When In substituting for Fe in FePt2Ni (P4/mmm) (1 in 8) is calculated with PBEsol+DMFT, the max. long-lived d moment (PM state) is 2.855 Bohr magnetons and the largest instantaneous d-shell magnetic moment is 3.011 Bohr magnetons.
When AlGaMgS3Te (P1) is calculated with SCAN+rVV10, the hole effective mass (harmonic mean over directions) is 1.346 m₀.
When a neutral ruthenium antisite on the titanium site in RuTiK2O6 (Fm-3m) (supercell size: 40 atoms, reference: pure elements) is calculated with HSE (remark: doubtful: it includes the strain energy of another functional's geometry), the defect formation enthalpy ΔHf is 6.53 eV.
When the BiCa2S(11-20) surface (R-3m) (film thickness 4.0 Å) is calculated with r2SCAN+SOC, the γ_surf is 0.64 J m⁻².
Experiment gives CaRuO3 (Cmcm) a = 3.114, b = 9.826, c = 7.297 Å (300 K, powder X-ray diffraction, on the paper's own axes). We ran r²SCAN on calcium ruthenium trioxide (CaRuO3) (Cmcm) and found that its unit cell dimension a is 3.146 angstrom, its unit-cell parameter b is 9.683 angstrom and its c-axis length is 7.263 angstrom.
We ran r²SCAN on a gold dopant on a palladium site in Al2CuPd (Fm-3m) (site fraction 1/8) and found that its D(E) averaged from about 0.4 eV below to about 0.4 eV above EF is 0.194 states/eV per atom.
We ran r²SCAN on DyTl3 (Pm-3m) and found that its D(E) averaged from about 0.4 eV below to about 0.4 eV above EF is 1.291 states/eV per atom and its largest single-site spin moment (m_max) is 4.447 Bohr magnetons.
We ran HSE on the BaH2TeO2F4(100) surface (Pmn2_1) (film thickness 16.4 Å) and found that its γ_surf is 0.15 J m⁻².